{"compound": "K5AuO2Te", "space_group": "P4/mmm", "method": "HSE06", "remark": "without LO-TO splitting", "highest Γ-point phonon frequency [1/cm]": 597}
{"compound": "rhombohedral tetraaluminium tricarbide", "system": "under biaxial strain of -2% in the (10-10) plane", "expt.": "Al4C3 (R-3m): highest zone-centre phonon = 864 cm⁻¹ (the highest of six Raman-active modes, at room temperature, by Raman spectroscopy, on a powder)", "method": "r2SCAN", "remark": "without LO-TO splitting", "highest Γ-point phonon frequency [1/cm]": 939}
{"compound": "TiNiPd2", "space_group": "P4/mmm", "system": "at 3 GPa", "method": "HSE06", "remark": "without LO-TO splitting", "highest Γ-point phonon frequency [1/cm]": 240}
{"compound": "MgAlIn2", "space_group": "I-4m2", "system": "+3% equibiaxial strain in (001), other strain components zero", "method": "MACE-MPA-0 (machine-learned potential)", "remark": "without LO-TO splitting", "highest Γ-point phonon frequency [1/cm]": 163}
{"compound": "Ni8Al3B", "space_group": "P422", "method": "MACE-MPA-0 (machine-learned potential)", "remark": "without LO-TO splitting", "highest Γ-point phonon frequency [1/cm]": 518}
{"compound": "SnPb4Se2Te3", "space_group": "R3m", "method": "PBEsol", "remark": "without LO-TO splitting", "highest Γ-point phonon frequency [1/cm]": 138}
{"compound": "rock-salt indium mononitride", "space_group": "Fm-3m", "system": "-2.4% equibiaxial strain in (110), other strain components zero", "expt.": "InN (F-43m): highest zone-centre phonon = 457 cm⁻¹ (film, Raman scattering)", "method": "r2SCAN", "remark": "without LO-TO splitting", "highest Γ-point phonon frequency [1/cm]": 365}
{"compound": "CdGa4Bi4Se", "space_group": "R3m", "system": "fixed CdGa4Sb4Se cell", "method": "PET-OMAD-S (machine-learned potential)", "remark": "without LO-TO splitting", "highest Γ-point phonon frequency [1/cm]": 248}
{"compound": "In3Al2Sb2As3", "space_group": "R3m", "system": "under uniaxial strain of +2% in the [1-100] direction", "method": "r2SCAN", "remark": "without LO-TO splitting", "highest Γ-point phonon frequency [1/cm]": 356}
{"compound": "GaAlNP", "space_group": "P3m1", "method": "MACE-MPA-0+D3(BJ) (machine-learned potential)", "remark": "without LO-TO splitting", "highest Γ-point phonon frequency [1/cm]": 602}
{"compound": "Ta2Ti3C2N3", "space_group": "P-6m2", "method": "PBEsol", "remark": "without LO-TO splitting", "highest Γ-point phonon frequency [1/cm]": 684}
{"compound": "TiHfC2", "space_group": "R-3m", "method": "PBEsol", "remark": "without LO-TO splitting", "highest Γ-point phonon frequency [1/cm]": 706}
{"compound": "FePdPt2", "space_group": "P4/mmm", "system": "under uniaxial strain of +1.5% in the [110] direction, other dimensions fixed", "method": "EAM (force field)", "remark": "without LO-TO splitting", "highest Γ-point phonon frequency [1/cm]": 218}
{"compound": "NbZn2Ga", "space_group": "P4/mmm", "method": "PBEsol", "remark": "without LO-TO splitting", "highest Γ-point phonon frequency [1/cm]": 254}
{"compound": "Cs2ZnGeCl6", "space_group": "Fm-3m", "method": "HISS", "remark": "without LO-TO splitting", "highest Γ-point phonon frequency [1/cm]": 276}
{"compound": "MgCu2Ga", "space_group": "P4/mmm", "system": "sheared by +1.2% between the [100] and [001] axes", "method": "HSE06", "remark": "without LO-TO splitting", "highest Γ-point phonon frequency [1/cm]": 288}
{"compound": "Ag7In", "space_group": "Fm-3m", "method": "PET-MAD-S 1.6 (machine-learned potential)", "remark": "without LO-TO splitting", "highest Γ-point phonon frequency [1/cm]": 160}
{"compound": "caesium azide", "space_group": "R-3m", "expt.": "CsN3 (I4/mcm): highest zone-centre phonon = 2022 cm⁻¹ (azide antisymmetric stretch (nu3), infrared active)", "method": "HSEsol", "remark": "without LO-TO splitting", "highest Γ-point phonon frequency [1/cm]": 2255}
{"compound": "Hf2PdSi2", "space_group": "Immm", "system": "under 4.5 GPa pressure", "method": "HSE06", "remark": "without LO-TO splitting", "highest Γ-point phonon frequency [1/cm]": 478}
{"compound": "Zr2NbTaN4", "space_group": "Pmm2", "method": "PET-OMat-S (machine-learned potential)", "remark": "without LO-TO splitting", "highest Γ-point phonon frequency [1/cm]": 624}
{"compound": "hcp Ru", "space_group": "P63/mmc", "system": "+1.5% uniaxial strain along [0001]", "method": "r2SCAN", "remark": "without LO-TO splitting", "highest Γ-point phonon frequency [1/cm]": 236}
{"compound": "Sn2PtS3Se3", "space_group": "P3m1", "system": "under uniaxial strain of +2.4% in the [0001] direction, other dimensions fixed", "method": "rVV10", "remark": "without LO-TO splitting", "highest Γ-point phonon frequency [1/cm]": 301}
{"compound": "zirconium trisulphide", "space_group": "P2_1/m", "system": "under uniaxial strain of +1% in the [100] direction", "expt.": "unstrained ZrS3 (P21/m): highest zone-centre phonon = 527 cm⁻¹ (298 K, Ag mode, Raman)", "method": "LDA", "remark": "without LO-TO splitting", "highest Γ-point phonon frequency [1/cm]": 511}
{"compound": "Fe2Sb2O7", "space_group": "C2/m", "system": "fixed Fe2As2O7 cell", "method": "r2SCAN", "remark": "doubtful: it relaxed to a cell whose proportions differ from the given one's by over 8%; without LO-TO splitting", "highest Γ-point phonon frequency [1/cm]": 932}
{"compound": "Cs3KAu2AsP", "space_group": "Pm", "method": "PBEsol", "remark": "without LO-TO splitting", "highest Γ-point phonon frequency [1/cm]": 296}
{"compound": "Sc3FeRh2", "space_group": "P4/mmm", "method": "PBEsol", "remark": "without LO-TO splitting", "highest Γ-point phonon frequency [1/cm]": 298}
{"compound": "Mg2ZrRh4Ge", "space_group": "P4/mmm", "method": "SevenNet-0 (machine-learned potential)", "remark": "without LO-TO splitting", "highest Γ-point phonon frequency [1/cm]": 329}
{"compound": "MgInZr8Au2", "space_group": "I4/mmm", "method": "HSE06", "remark": "without LO-TO splitting", "highest Γ-point phonon frequency [1/cm]": 263}
{"compound": "RuO2", "space_group": "P42/mnm", "system": "-0.75% biaxial strain in the (001) plane", "expt.": "unstrained RuO2 (rutile, P42/mnm): highest zone-centre phonon = 715 cm⁻¹ (B2g, highest of Raman-active modes only, Raman scattering)", "method": "PBEsol", "remark": "without LO-TO splitting", "highest Γ-point phonon frequency [1/cm]": 734}
{"compound": "stannite Ag2CdSnSe4", "method": "PBEsol", "remark": "without LO-TO splitting", "highest Γ-point phonon frequency [1/cm]": 221}
{"compound": "Os4Al3Si", "space_group": "P4/mmm", "system": "fixed Fe4Al3Si cell", "method": "r2SCAN", "remark": "doubtful: it relaxed to a cell whose proportions differ from the given one's by over 8%; without LO-TO splitting", "highest Γ-point phonon frequency [1/cm]": 461}
{"compound": "AlInS2", "space_group": "R-3m", "method": "optB88-vdW", "remark": "without LO-TO splitting", "highest Γ-point phonon frequency [1/cm]": 382}